1. YBiO₃ in C2/c, Ge dopant on a Bi site, 1 out of 8: DD-r2SCANH computed largest gap near EF 3.146 eV, computed E_gap (HOMO-LUMO) 3.146 eV, total spin magnetic moment of the cell 1 μB, largest on-site spin moment 0.340 μB; vs experiment: YBiO3 (defective fluorite-type cubic, Fm-3m): smallest direct gap 3.6 eV (film, spectroscopic ellipsometry and optical transmission)
2. CaSO₄ in I4₁/a: r2SCAN+D3(BJ) computed largest gap near EF 6.890 eV, computed E_gap (HOMO-LUMO) 6.890 eV
3. 2H-SnS2 in P-3m1: r2SCAN50 computed largest gap near EF 4.619 eV, computed E_gap (HOMO-LUMO) 4.619 eV; vs experiment: band gap 2.28 eV (single crystal, 300 K, indirect, XPS and IPES)
4. Pb₇Se₆Te in P1̄, neutral Se vacancy (site 2 of 3), 28-site supercell: DFT-HSE06 computed largest gap near EF 0.600 eV, computed E_gap (HOMO-LUMO) 0.600 eV